1. alpha-AlF₃ (R-3c, no. 167): hybrid DFT (HSE06) calculated E_g^dir 10.52 eV; vs expt.: band gap 11.0 eV (approximate value)
2. SrAl₂O₄ (P2₁/c, no. 14): hybrid DFT (HSE06) calculated E_g^dir 6.14 eV, density ρ 3.59 g/cm^3, energy relative to competing phases -12 meV per atom; vs expt.: SrAl2O4 (P21): band gap 6.5 eV
3. Zn2TeSe (P-4m2): hybrid DFT (HSE06) calculated E_g^dir 1.95 eV; vs expt.: ZnSe0.5Te0.5 (alloy, F-43m): band gap 2.12 eV
4. Cu₂GaAlSe₂S₂ (C2, no. 5): hybrid DFT (HSE06) calculated E_g^dir 2.18 eV, calculated band gap with SOC 2.15 eV
5. ScSbSe₃ (R3m, no. 160): hybrid DFT (HSE06) calculated E_g^dir 1.24 eV
6. Zn3In2Te6 (Cm): hybrid DFT (HSE06) calculated E_g^dir 1.52 eV
7. Mg₂AgAlPo₄ (I-42m, no. 121): hybrid DFT (HSE06) calculated E_g^dir 1.19 eV
8. SrGe₂O₅ (Pbam, no. 55): DFT (r2SCAN) calculated E_g^dir 3.15 eV
9. ZrVF₆ (Fm-3m, no. 225): hybrid DFT (HSE06) calculated E_g^dir 3.30 eV
10. YTa₃O₉ (P2₁/m, no. 11): hybrid DFT (HSE06) calculated E_g^dir 4.28 eV, density ρ 8.52 g/cm^3, energy relative to competing phases 6 meV per atom
11. Mg₄TiN₄ (Cmcm, no. 63): hybrid DFT (HSE06) calculated E_g^dir 3.12 eV
12. RbTbS2 (R-3m): hybrid DFT (HSE06) (remark: 4f levels left out) calculated E_g^dir 3.91 eV
13. antifluorite Mg₂Ge (Fm-3m, no. 225): hybrid DFT (HSE06) calculated E_g^dir 1.80 eV; vs expt.: smallest direct gap 1.6 eV (fluorite, Γ15 to Γ1 transition, from optical spectra)
14. AlGeSe (R-3m, no. 166): hybrid DFT (HSE06) calculated E_g^dir 1.41 eV, calculated band gap with SOC 1.30 eV
15. ZnPo (F-43m): hybrid DFT (HSE06) calculated E_g^dir 0.42 eV, calculated band gap with SOC 0.00 eV, density ρ 7.10 g/cm^3, energy relative to competing phases -366 meV per atom; vs expt.: density 7.2 g/cm³ (sphalerite)
16. LaCuO₃ (R-3c, no. 167): r²SCAN+U calculated E_g^dir 1.14 eV, calculated band gap with SOC 0.69 eV
17. Rb₂TcCl₆ (Fm-3m, no. 225): hybrid DFT (HSE06) calculated E_g^dir 3.31 eV
18. Ca2Ge (Pnma): hybrid DFT (HSE06) calculated E_g^dir 0.71 eV
19. K2CuP (Cmcm): hybrid DFT (HSE06) calculated E_g^dir 1.99 eV
20. La(CN2)F (Cmcm): hybrid DFT (HSE06) calculated E_g^dir 3.90 eV
21. TbScS3 (Pnma): hybrid DFT (HSE06) (remark: 4f levels left out) calculated E_g^dir 2.91 eV
22. La₄Bi₂O₉ (P1, no. 1): r²SCANh calculated E_g^dir 3.72 eV, calculated band gap with SOC 3.40 eV, density ρ 6.24 g/cm^3, energy relative to competing phases 100 meV per atom
23. In₂GeTe₄ (I-4, no. 82): hybrid DFT (HSE06) calculated E_g^dir 1.68 eV
24. BiSbTe₂S (R3m, no. 160): hybrid DFT (HSE06) calculated E_g^dir 0.64 eV
25. CsTlHg₂S₄ (I222, no. 23): hybrid DFT (HSE06) calculated E_g^dir 2.71 eV, calculated band gap with SOC 2.52 eV, density ρ 5.49 g/cm^3, energy relative to competing phases -5 meV per atom
26. MgGa₂Se₂S₂ (R-3m, no. 166): HSE06+D3 calculated E_g^dir 2.51 eV, calculated band gap with SOC 2.46 eV, density ρ 4.23 g/cm^3, energy relative to competing phases -9 meV per atom
27. LaTa2SbO9 (Cmcm): hybrid DFT (HSE06) calculated E_g^dir 4.63 eV
28. Sr₂Ta₂O₇ (C2/m, no. 12): hybrid DFT (HSE06) calculated E_g^dir 6.35 eV; vs expt.: Sr2Ta2O7 (Cmcm): band gap 4.6 eV (powder)
29. CaBeO2 (P212121): hybrid DFT (HSE06) calculated E_g^dir 7.18 eV
30. MgCdZn₂S₄ (I-42m, no. 121): r²SCANh calculated E_g^dir 3.25 eV, calculated band gap with SOC 3.22 eV, density ρ 3.79 g/cm^3, energy relative to competing phases 24 meV per atom
31. Li₂BaMg(PO₄)₂ (P-3, no. 147): hybrid DFT (HSE06) calculated E_g^dir 7.97 eV, calculated band gap with SOC 7.88 eV
32. CuHg₂BSe₄ (I-4, no. 82): hybrid DFT (HSE06) calculated E_g^dir 0.76 eV